DFT results

| formula | space group | system | functional | result | observed |
|---|---|---|---|---|---|
| clinopyroxene CaMgSi2O6 | - | uniaxial strain ∥ [010]: -1.5% | DFT (PBE) | lattice constant a 9.936 angstrom; cell parameter along the b axis 8.891 angstrom; lattice parameter c 5.344 angstrom; ρ_calc 3.176 g/cc; average nearest-neighbour interatomic distance 1.743 angstrom; minimum distance from Ca to its nearest neighbors 2.349 angstrom | CaMgSi2O6 (C2/c): a = 9.747, b = 8.932, c = 5.249 Å (powder XRD, on the paper's own axes); unstrained CaMgSi2O6 (diopside, C2/c): density 3.277 g/cm³ (single crystal, 298 K, X-ray density) |
| TiNbRu4Al2 | P4/mmm | - | DFT (PBE) | lattice constant a 4.340 angstrom; lattice parameter c 6.139 angstrom; ρ_calc 8.604 g/cc; average nearest-neighbour interatomic distance 2.654 angstrom | - |